{"formula": "Ru6WTi5", "sg": "Immm", "xc": "DFT-HSE06", "mean atomic volume [Å^3/atom]": 14.3}
{"formula": "BiCaO2Cl", "sg": "P21/m", "xc": "DFT-PBEsol", "mean atomic volume [Å^3/atom]": 19.4}
{"formula": "Ag2AuPt", "sg": "P-6m2", "xc": "DFT-PBEsol", "mean atomic volume [Å^3/atom]": 16.3}
{"formula": "Rh5NbMg4", "sg": "P4/mmm", "xc": "r2SCAN+D3(BJ)", "mean atomic volume [Å^3/atom]": 14.8}
{"formula": "AlCoIrHf", "sg": "F-43m", "xc": "DFT-PBEsol", "mean atomic volume [Å^3/atom]": 14.5}
{"formula": "Sr2Nb2O7", "sg": "Cmcm", "xc": "DFT-r2SCAN", "mean atomic volume [Å^3/atom]": 14.0, "lab value": "Sr2Nb2O7 (Cmc21): volume = 13.58 Å³/atom (diffraction)"}
{"formula": "Pd3ScCa2", "sg": "P4/mmm", "xc": "r2SCAN+SOC", "mean atomic volume [Å^3/atom]": 20.3}
{"formula": "CoFe2Mn", "sg": "Pmm2", "xc": "MEAM (force field)", "mean atomic volume [Å^3/atom]": 11.6}
{"formula": "SnVS2Se2", "sg": "Pm", "xc": "rev-vdW-DF2", "mean atomic volume [Å^3/atom]": 21.9}
{"formula": "MgHgZn2Te2Se2", "sg": "C2", "xc": "DFT-r2SCAN", "mean atomic volume [Å^3/atom]": 28.2}
{"formula": "Mg2SbAsTe4Br2", "sg": "Cm", "xc": "DFT-HSE06", "mean atomic volume [Å^3/atom]": 31.6}
{"formula": "InAg2CuP2O8", "sg": "C2/m", "xc": "DFT-PBEsol", "mean atomic volume [Å^3/atom]": 12.1}
{"formula": "Cu3NiCo", "sg": "R3m", "xc": "DFT-PBEsol", "mean atomic volume [Å^3/atom]": 10.9}
{"formula": "ZnCo2Ge", "sg": "P4/mmm", "xc": "r2SCAN+rVV10", "mean atomic volume [Å^3/atom]": 11.4}
{"formula": "MnInF3", "sg": "Ama2", "xc": "DFT-PBEsol", "remark": "not the ground state; doubtful: it relaxed to a cell whose proportions differ from the given one's by over 8%", "mean atomic volume [Å^3/atom]": 18.0}
{"formula": "Mg4Ge2SnSiN8", "sg": "C2", "xc": "DFT-r2SCAN", "mean atomic volume [Å^3/atom]": 12.0}